r2SCAN gives face-centered cubic Rh (at a pressure of 5 GPa) a density of states within about 0.2 eV of the Fermi energy of 1.227 states/eV per atom, a mean magnitude of the group velocity on the Fermi surface of 6.457 10⁵ m/s and a T$_m$ of 2165 K. In the lab, Rh (fcc, Fm-3m) at ambient pressure shows a melting point of 2239 K. PBE predicts that VO$_2$ (Pmc2$_1$) (at a pressure of 3 GPa) (remark: not the ground state; doubtful: the cells may differ in a second way, such as a distortion that only some of them made, so their differences needn't come from the stated change) has a net spin moment of 0.02 μ_B/atom. HSE06@PBE predicts that Zn$_2$SnGeO$_6$ (R3) ((0001) plane strained biaxially by +2%) has a calculated band gap E$_g$ of 3.06 eV. PET-MAD-S 1.6 (machine-learned potential) predicts that ordered Pd$_2$Ge$_{0.5}$Si$_{0.5}$ (P$\bar{6}$m2) (at a pressure of 1.5 GPa) has a volume per atom of 14.3 Å3/atom. PBEsol predicts that CuRhAl (P3m1) has a volume per atom of 13.2 Å3/atom. PBEsol gives HfMo$_5$CN$_5$ (P3m1) a density of states within about 0.4 eV of the Fermi energy of 0.414 states/eV per atom. PBE gives brunogeierite (GeFe$_2$O$_4$) (-1.6% axial strain in the [111] direction) a density of states within about 0.4 eV of the Fermi energy of 0.482 states/eV per atom, a spin polarization ratio near the Fermi energy of -98.96 %, a max. atomic spin moment m$_s$ of 3.586 Bohr magnetons, an E$_{strain}$ of 0.973 meV/atom and a σ (uniaxial, tension positive) of -1.836 GPa. Experiment gives unstrained GeFe2O4 (Fd-3m) an ordered moment of 4.05 μB (for Fe, 1.8 K, neutron powder diffraction). PBE gives an isolated sheet of BN (strained +0.75% along both in-plane axes) a calculated lowest direct bandgap of 4.609 eV. PBE predicts that WMoFeB2 (Cmmm) (remark: doubtful: it includes the strain energy of another functional's geometry) has a heat of formation of -0.42 eV atom⁻¹. PET-OMat-S (machine-learned potential) gives IrAg (P$\bar{6}$m2) a volume per atom of 15.9 Å3/atom. PBEsol gives Ag$_2$CuSn (Pmn2$_1$) ((100) plane strained biaxially by -0.8%) a density of states within about 0.2 eV of the Fermi energy of 0.263 states/eV per atom, an E$_{strain}$ of 0.917 meV/atom and an average in-plane stress (tensile positive) of -1.141 GPa. PBE gives tetragonal SiS$_2$ (I$\bar{4}$2d) ((001) plane strained biaxially by +1.6%) a lowest ω$_{opt}$(Γ) (< 0 if imaginary) of 109.7 cm-1, an average high-frequency dielectric constant of 5.007, a n$_∞$ (orientational average) of 2.238 and a refractive index difference n$_e$ − n$_o$ of 0.018. PET-OMAD-S (machine-learned potential) gives Ba1 Hf2 O6 Sr1 (P4/mmm) (ε_[001] = -2.4%, uniaxial) an E$_{strain}$ of 8.561 meV/atom and a σ (uniaxial, tension positive) of -8.437 GPa. PBEsol gives Ni$_6$AuCu$_2$Sn$_3$ (P$\bar{3}$m1) ((0001) plane strained biaxially by +2%) a volume per atom of 13.7 Å3/atom. MACE-MPA-0 (machine-learned potential) gives LaLuZr$_2$O$_7$ (Imma) a volume per atom of 13.9 Å3/atom. PBE gives ordered W$_{0.25}$Mo$_{0.75}$N (Fdd2) a density of states within about 0.4 eV of the Fermi energy of 0.458 states/eV per atom, a frequency of the highest optical mode at Γ in the computed cell of 606.6 cm-1 and a ΔE relative to the C2/m configuration of -0.985 meV/atom. PBE gives CoNiGe$_2$ (Pmn2$_1$) ((001) plane strained biaxially by -1%) an a-axis lattice constant of 3.372 angstrom, a lattice parameter b of 5.265 angstrom, a cell parameter along the c axis of 6.020 angstrom, a volumetric mass density of 8.170 g/cc, a mean distance to the closest neighbouring atom of 2.338 angstrom and a minimum first-shell distance around Ni of 2.325 angstrom. PBE predicts that LiAgCl2 (P4/mmm) has a stiffness matrix element C33 of 52.27 GPa, a stiffness matrix element C44 of 10.97 GPa, a Poisson's ratio (Voigt–Reuss–Hill average) of 0.360, a longitudinal wave speed c$_L$ in a polycrystal of 3.720 km s⁻¹, an aggregate shear-wave velocity V$_S$ of 1.738 km s⁻¹ and a θ$_D$^el of 212.2 K. mBJ predicts that Mg$_2$SnSiN$_4$ (I$\bar{4}$) has a hole effective mass (harmonic mean over directions) of 1.281 mₑ. MACE-MPA-0 (machine-learned potential) gives Fe$_3$Ni$_3$O$_8$ (Imm2) (+1.6% axial strain in the [001] direction) an E$_{strain}$ of 1.155 meV/atom and a σ (uniaxial, tension positive) of 2.161 GPa. r2SCAN predicts that Pb$_3$HfNb$_2$O$_9$ (Cmmm) has a volume per atom of 13.6 Å3/atom. HSE06 gives an isolated sheet of ordered Sn$_{0.5}$Ge$_{0.5}$O$_2$ (uniaxial strain ε$_{xx}$ = -0.8%, x ∥ shortest lattice vector) an EA of 5.02 eV. r2SCAN predicts that ordered Si$_{0.5}$Ge$_{0.125}$Sn$_{0.375}$ (Cm) ((001) plane strained biaxially by -3%) has a volume per atom of 24.6 Å3/atom. PET-OMat-S (machine-learned potential) predicts that Ba$_2$ZrTiO$_6$ (P4/mmm) ((001) plane strained biaxially by +0.75%) has a volume per atom of 14.3 Å3/atom. PBE+D3 gives willemite-II Si$_3$N$_4$ (I$\bar{4}$3d) ((111) plane strained biaxially by +1%) a calculated lowest direct bandgap of 4.076 eV. In the lab, unstrained Si3N4 (c (cubic), Fd-3m) shows a band gap of 4.8 eV. PBEsol predicts that AlTaO$_4$ (C2/c) has a volumetric mass density of 7.991 g/cc, a mean distance to the closest neighbouring atom of 1.847 angstrom, an a-axis lattice constant of 6.358 angstrom, a lattice parameter b of 10.01 angstrom, a cell parameter along the c axis of 4.712 angstrom and a conventional-cell β of 131.1 degrees. Measurements on AlTaO4 (alumotantite, Pbcn) find a density of 7.47 g/cm³. r2SCAN+rVV10 gives CaGa$_2$C$_2$ (P2/m) a heat of formation of 0.40 eV atom⁻¹. HSE06@PBE predicts that HfSnO$_4$ (P$\bar{3}$m1) ((0001) plane strained biaxially by +1%) has a calculated band gap E$_g$ of 3.45 eV. rSCAN gives an isolated sheet of HfPtS$_4$ (strained +1.5% along both in-plane axes) an EA of 5.43 eV. PBE predicts that MnAl$_2$B$_6$ (R$\bar{3}$m) has a net spin moment of 0.11 μ_B/atom. LDA gives SrNbO2Se (P4/mmm) (at 5 GPa) a volume per atom of 16.1 Å3/atom. revPBE gives Mg4SSeTe2 (P3m1) a volume per atom of 30.1 Å3/atom.